Simulation summary

| crystal | symmetry | case | observed | method | remark | result |
|---|---|---|---|---|---|---|
| ordered Ga0.5Al0.5N | #156 | - | - | HSE06@PBE | - | calculated smallest direct gap 4.403 eV |
| PbSiC2 | #156 | - | - | PW91 | doubtful: it includes the strain energy of another functional's geometry | formation energy per atom 0.90 eV/atom |
| InBP2 | #156 | - | - | PET-MAD-S 1.6 (machine-learned potential) | - | minimum optical phonon frequency ω_min at the Γ point (imaginary modes negative) 96.77 cm⁻¹ |
| PtIr | #166 | +3% isotropic strain within the (10-10) plane | - | MACE-MPA-0 (machine-learned potential) | - | elastic strain energy 37.30 meV/atom; mean in-plane stress σ∥ (positive = tensile) 12.51 GPa |
| MoVGe4 | #11 | - | - | DFT (PBEsol) | - | shortest bond length from V to its first coordination sphere 2.513 Å; longest V–neighbour distance in the first coordination sphere 2.857 Å |
| ZnRu2La | #194 | - | - | MACE-MPA-0 (machine-learned potential) | without LO-TO splitting | ω_max(Γ) 251 cm⁻¹ |
| orthorhombic tridymite (SiO2) | #20 | under uniaxial strain of +1.5% in the [100] direction | unstrained SiO2 (C2221): volume = 15.08 Å³/atom (diffraction) | PET-OMAD-S (machine-learned potential) | - | volume 15.7 Å³ per atom |
| Ni2NBr | #115 | same cell size and shape as Ni2NCl | - | DFT (r2SCAN) | - | electronic density of states near the Fermi level (within about 0.2 eV) 0.627 states/eV per atom; mean Fermi velocity ⟨vF⟩ 1.956 10⁵ m/s |
| Co7Mo3W3 | #160 | under uniaxial strain of +1% in the [0001] direction | - | DFT (PBE) | - | electronic density of states near the Fermi level (within about 0.4 eV) 1.133 states/eV per atom; spin polarization around the Fermi energy -5.14 %; maximum spin magnetic moment on a single atom 0.908 Bohr magnetons |
| Ti2ZrPb3O9 | #6 | +2.25% isotropic strain within the (001) plane | - | revPBE | - | harmonic mean of the directional hole effective masses 0.592 m_0 |
| GeSi2 | I-4m2 | +1% uniaxial strain along [001] | - | DFT (PBE) | - | minimum optical phonon frequency ω_min at the Γ point (imaginary modes negative) 98.74 cm⁻¹ |
| Ga3P2As | #119 | - | - | DFT-LDA | - | volume 20.5 Å³ per atom |
| ordered W0.5Mo0.5Se2 | #187 | +1% isotropic strain within the (0001) plane | - | GFN1-xTB (tight binding) | doubtful: it relaxed to a cell whose proportions differ from the given one's by over 8% | harmonic mean of the directional hole effective masses 0.631 m_0; elastic strain energy 2.125 meV/atom; mean in-plane stress σ∥ (positive = tensile) 1.750 GPa |
| ordered Ge0.75Sn0.25 | #187 | - | - | DFT (PBE) | - | volume 26.9 Å³ per atom |
| AlPS4 | #16 | - | - | PBE+D3(BJ) | - | minimum optical phonon frequency ω_min at the Γ point (imaginary modes negative) 36.93 cm⁻¹; relative permittivity εr (electronic contribution, averaged over directions) 4.229; static refractive index n(0) averaged over directions 2.056 |
| ordered Na0.5Li0.5ScS2 | #123 | - | - | DFT (PBE) | - | volume 18.4 Å³ per atom |
| NiCoNbSi2 | #119 | - | - | DFT (PBEsol) | - | calculated E_gap 0.00 eV |
| AgIn | C2/m | -1.5% biaxial strain in the (001) plane | - | DFT-LDA | without LO-TO splitting | ω_max(Γ) 170 cm⁻¹ |
| Zr2Ni | I4/mcm | - | - | optB88-vdW | without LO-TO splitting | ω_max(Γ) 241 cm⁻¹ |
| ordered Cd0.75Zn0.25I2 | - | two-dimensional (2D) nanosheet | - | DFT (r2SCAN) | - | ionization potential (IP) 6.38 eV |
| Ba2Hf2N3H3 | P-4m2 | - | - | DFT (PBE) | - | D_calc 7.385 g/cm3; mean nearest-neighbor separation 2.271 Å; a-axis length 4.184 Å; c-axis length 8.690 Å; average H-site bond length (2 nearest neighbors) 2.175 Å |
| Sc3AlGaN5 | Imm2 | +2.25% biaxial strain in the (010) plane | - | MACE-MPA-0 (machine-learned potential) | - | elastic strain energy 12.80 meV/atom; mean in-plane stress σ∥ (positive = tensile) 8.190 GPa |
| alpha-Fe | - | +1.5% isotropic strain within the (111) plane | unstrained Fe (Im-3m): density = 7870 kg/m³ (at STP); unstrained Fe (bcc, Im-3m): a = 2.866 Å (bulk) | DFT (PBEsol) | - | a-axis length 2.804 Å; D_calc 8.412 g/cm3; mean nearest-neighbor separation 2.390 Å; shortest bond length from Fe to its first coordination sphere 2.390 Å; longest Fe–neighbour distance in the first coordination sphere 2.441 Å; strain perpendicular to the (111) plane -0.885 % |
| TiS2 | #164 | - | - | DFT-LDA | - | elastic stiffness coefficient c13 19.15 GPa; elastic stiffness coefficient c33 78.50 GPa; elastic stiffness coefficient c44 27.60 GPa; Poisson's ratio νH in the Hill approximation 0.203 |
| NbN | Fm-3m | - | - | DFT (PBE) | without LO-TO splitting | ω_max(Γ) 373 cm⁻¹ |
| NaCl-type MgSe | - | under uniaxial strain of +1.5% in the [110] direction | - | DFT (PBEsol) | without LO-TO splitting | ω_max(Γ) 197 cm⁻¹ |
| SnPb3S2Se2 | #47 | under uniaxial strain of -3% in the [100] direction | - | DFT (r2SCAN) | - | elastic strain energy 4.845 meV/atom; σ_uniaxial (tensile > 0) -1.869 GPa |
| Ta3VS10 | Cm | - | - | DFT (PBE) | - | electronic density of states near the Fermi level (within about 0.4 eV) 0.413 states/eV per atom |
| YAl5N6 | P-3m1 | on the lattice of YGa5N6 | - | DFT (r2SCAN) | - | conduction-band effective mass 0.62 m_0 |
| LaYTi2O6 | P-3m1 | - | - | DFT (r2SCAN) | - | maximum spin magnetic moment on a single atom 0.135 Bohr magnetons |
| TiTaSiGe | Pmmm | - | - | PET-OMat-S (machine-learned potential) | - | minimum optical phonon frequency ω_min at the Γ point (imaginary modes negative) -35.36 cm⁻¹ |
| wurtzite GaAs | - | - | GaAs (F-43m): volume = 22.59 Å³/atom (diffraction) | DFT (PBE) | - | volume 23.7 Å³ per atom |